barylite (BaBe2Si2O7) (Pnma): calculated and measured properties

Volume
- calculated, DFT-r2SCAN: 11.16 Å³/atom
- experiment: 11.20 Å³/atom (diffraction)